We ran BLYP on CuAlSnTe4 [I-4, #82] and found that its calculated direct gap E_g,dir is 0.528 eV.
We ran mTASK on CaSc2ZrO6 [R3, #146] (at 2.5 gigapascals) and found that its calculated direct gap E_g,dir is 6.088 eV.
When OsGe [P213, #198] (in the OsSi lattice) is calculated with HSE06, the calculated direct gap E_g,dir is 1.035 eV.
We ran N12-SX on Cs4TlCl5 [I4, #79] (under uniaxial strain of +2.4% in the [100] direction, other dimensions fixed) and found that its calculated direct gap E_g,dir is 5.309 eV.
When Mg3BN3 [P63/mmc, #194] is calculated with DD-RSH-CAM, the calculated direct gap E_g,dir is 3.503 eV.
We ran HSE06 on Y2ScAu3O6 [C2/m, #12] and found that its calculated direct gap E_g,dir is 3.382 eV.
We ran r2SCAN+rVV10 on TiS2 [P63mc, #186] ((0001) in-plane biaxial strain of +1.6%) and found that its calculated direct gap E_g,dir is 0.675 eV.
When Sr2SSe [R-3m, #166] is calculated with DD-r2SCANH, the calculated direct gap E_g,dir is 4.415 eV.
When WSSe [R3m, #160] is calculated with HSE06+D3(BJ), the calculated direct gap E_g,dir is 2.208 eV. In experiments on WSSe (alloy, P63/mmc), the optical gap is 1.77 eV (1 layer, micro-photoluminescence peak).
When ilmenite ZnSnO3 (+1.2% strain applied along the [0001] axis) is calculated with HISS, the calculated direct gap E_g,dir is 4.710 eV, the strain energy per atom is 1.011 meV per atom and the uniaxial normal stress (compression negative) is 2.396 GPa. Experiment gives unstrained ZnSnO3 (R-3) a band gap of 3.7 eV (powder, optical absorption).
When ScHfTaO6 [P42nm, #102] is calculated with GW (G0W0 from r2SCAN), the calculated direct gap E_g,dir is 5.366 eV.
We ran LDA on Ba3BeN2Se [P4/mmm, #123] (remark: doubtful: the gap is so narrow that the bands may be crossed or inverted) and found that its calculated direct gap E_g,dir is 0.098 eV.